crystal	space group	system	functional	remark	result	measured
Hg2 Li1 O2 Se2 Tl1	C2, #5	-	HSE06 hybrid DFT	doubtful	theoretical minimum direct band gap 0.368 eV	-
Cl6 Cu2 In1 Tl1	R-3, #148	-	HSE06 hybrid DFT	-	theoretical minimum direct band gap 2.911 eV	-
Br1 Cl2 K1	R-3m, #166	-	vdW-DF2	-	theoretical minimum direct band gap 1.965 eV	-
Bi1 Cl6 Tl1	P312, #149	cell parameters taken from InBiCl6	MN12-SX	-	theoretical minimum direct band gap 3.431 eV	-
Ag1 As1 O4 Sr1	Cmcm, #63	-	r2SCANh	-	theoretical minimum direct band gap 3.674 eV	-
Lu2O2S	P-3m1	on the lattice of Sc2O2S	DFT (PBEsol)	-	theoretical minimum direct band gap 3.238 eV	unstrained Lu2O2S (P-3m1): band gap = 4.48 eV (powder, diffuse reflectance)
CaF2	P42/mnm	-	DFT-LDA	-	theoretical minimum direct band gap 6.670 eV	CaF2 (fluorite, Fm-3m): smallest direct gap = 11.7 eV (single crystal, Γ15-Γ1 interband transition, above exciton peak, reflection spectra)
MgZn3O4	Cmmm	-0.8% uniaxial strain along [100]	HSE06 hybrid DFT	-	theoretical minimum direct band gap 3.173 eV	MgZn3O4 (alloy, P63mc): band gap = 3.83 eV (film, optical absorption)
Se2 Te1 Zn3	Imm2, #44	-	HSE06 hybrid DFT	-	theoretical minimum direct band gap 1.993 eV	-
SnZnSeTe	Pm	-	HSE06 hybrid DFT	-	theoretical minimum direct band gap 0.452 eV; hole effective mass (harmonic mean over directions) 0.136 m0; G_VRH 12.83 GPa; aggregate Young's modulus Y (VRH) 31.05 GPa; Poisson's ratio (Voigt–Reuss–Hill average) 0.210; polycrystalline longitudinal sound velocity 2.583 km s⁻¹	-
Bi1 O3 Y1	R-3, #148	under an applied pressure of 2 GPa	r2SCANh	-	theoretical minimum direct band gap 3.745 eV	Bi1 O3 Y1 (defective fluorite-type cubic, Fm-3m): smallest direct gap = 3.6 eV (film, spectroscopic ellipsometry and optical transmission)
Ca1 I4 Li2	C2/m, #12	-	DD-RSH-CAM+SOC	-	theoretical minimum direct band gap 6.091 eV	-
AgCuMgSnTe4	I-4	+1% uniaxial strain along [001]	evGW0@r2SCAN	-	theoretical minimum direct band gap 0.639 eV	-
Pb2 Se3 Sn1	P21/m, #11	-	HSE06 hybrid DFT	-	theoretical minimum direct band gap 0.227 eV	Pb2 Se3 Sn1 (alloy, Fm-3m): band gap = 0.1 eV (film, doped, 2 K, infrared Landau-level magneto-spectroscopy)
ordered Mg0.5Zn0.5O	Pmmn, #59	-	HSE06 hybrid DFT	-	theoretical minimum direct band gap 4.748 eV	Mg0.5Zn0.5O (alloy, P63mc): band gap = 4.5 eV (film)
TlPF6	R-3	-	HSE06 hybrid DFT	-	theoretical minimum direct band gap 7.568 eV; hole effective mass (harmonic mean over directions) 2.682 m0; G_VRH 4.93 GPa; aggregate Young's modulus Y (VRH) 13.04 GPa; C11 18.80 GPa; C12 7.21 GPa	-
Be1 Ca2 N2	I4/mmm, #139	-	DD-RSH-CAM	-	theoretical minimum direct band gap 2.599 eV	-
Ba2 La1 S6 Ta1	R-3, #148	-	GW (G0W0@HSE06)	-	theoretical minimum direct band gap 2.331 eV	-
SrSbAsO6	P312	-	HSE06 hybrid DFT	-	theoretical minimum direct band gap 5.201 eV	-
Al2 As2 In1 P1	I-4m2, #119	under an applied pressure of 3 GPa	WC	-	theoretical minimum direct band gap 1.239 eV	-
Zr3Si3N8	R-3m	-	HISS+SOC	-	theoretical minimum direct band gap 3.235 eV	-
ScInN2	R-3m	+0.8% biaxial strain in the (0001) plane	r2SCAN meta-GGA	-	theoretical minimum direct band gap 2.850 eV	-
Ag1 Ca1 Cl1 Se1	R-3m, #166	(0001) plane strained biaxially by -1.5%	revPBE0	-	theoretical minimum direct band gap 3.356 eV	-
Ag4 Cl5 Na1	I4/mmm, #139	under uniaxial strain of +1.5% in the [001] direction, other dimensions fixed	r2SCAN meta-GGA	-	theoretical minimum direct band gap 2.950 eV	-
Sr2CN2BrI	Cm	on the lattice of Ba2CN2BrI	DFT (PBEsol)	-	theoretical minimum direct band gap 3.847 eV	-
O4 Sr3 Zn1	Cmmm, #65	-	DFT (PBEsol)	-	theoretical minimum direct band gap 1.972 eV	-
Na2 S1 Sn1 Te3 Zn1	Cm, #8	cell parameters taken from Ag2ZnSnSTe3	HSE06 hybrid DFT	-	theoretical minimum direct band gap 1.254 eV	-
In1 N3 Sc2	P-3m1, #164	under an applied pressure of 2 GPa	r2SCAN0	-	theoretical minimum direct band gap 4.331 eV	-
N2 Na2 Si1	C2/m, #12	-	HISS+SOC	-	theoretical minimum direct band gap 1.821 eV	-
Mg1 Sc2 Se2 Te2	P1, #1	cell parameters taken from MgGa2Se2Te2	DFT (PBEsol)	-	theoretical minimum direct band gap 1.621 eV	-
ordered Mg0.75Zn0.25O	P3m1, #156	-	DFT (PBEsol)	-	theoretical minimum direct band gap 2.047 eV	-
ZnTa2O6	P42/mnm	-	HSE06 hybrid DFT	-	theoretical minimum direct band gap 4.511 eV	ZnTa2O6 (Pbcn): band gap = 4.36 eV